First-principles data

When α-GaPO4 in P3121 is calculated with DFT (PBEsol), the ion-clamped dielectric constant is 2.76, the lowest optical phonon frequency ω_opt(Γ) is 50 cm^-1 and the max. Gamma-point phonon frequency (incl. LO/TO splitting) is 1163 cm^-1. Experimentally, GaPO4 (P3121) has an electronic permittivity of 2.57 (optical). When kesterite-type Ag₂ZnGeS₄ is calculated with DFT (r2SCAN), the ion-clamped dielectric constant is 6.48, the lowest optical phonon frequency ω_opt(Γ) is 31 cm^-1 and the max. Gamma-point phonon frequency (incl. LO/TO splitting) is 396 cm^-1. When CoP2 in P21/c is calculated with DFT (PBEsol), the ion-clamped dielectric constant is 23.38, the lowest optical phonon frequency ω_opt(Γ) is 162 cm^-1, the max. Gamma-point phonon frequency (incl. LO/TO splitting) is 497 cm^-1, the mean Born effective charge Z* of cobalt is -5.54 e and the maximum refractive index n over all polarization directions is 4.91. We ran DFT (r2SCAN) on SiOS in Cmc2₁ and found that its ion-clamped dielectric constant is 3.43.